DFT results

Q: What does DFT (PBEsol) give for Mg2Zr2Zn (I4/mmm)?
A: The formation enthalpy is -0.10 eV atom⁻¹.

Experiment gives ScVO4 (I41/amd) an optical gap of 3.49 eV (77 K, lowest band of the luminescence excitation spectrum).
Task: estimate the HSEsol result for ScVO4 (P2/c).
Answer: calculated lowest direct band-gap energy E_dir 3.513 eV